DFT results

When TeI3 (No. 8) is calculated with HSE06+D3, the mean atomic volume is 44.7 Å^3/atom.
We ran DFT (PBEsol) on hcp cadmium (No. 194) (-1.5% strain applied along the [11-20] axis) and found that its intrinsic resistivity at 300 K is 7.2 μΩ·cm. When unstrained Cd (P63/mmc) is measured, the resistivity is 6.8 μΩ cm (polycrystal, 273 K, handbook value).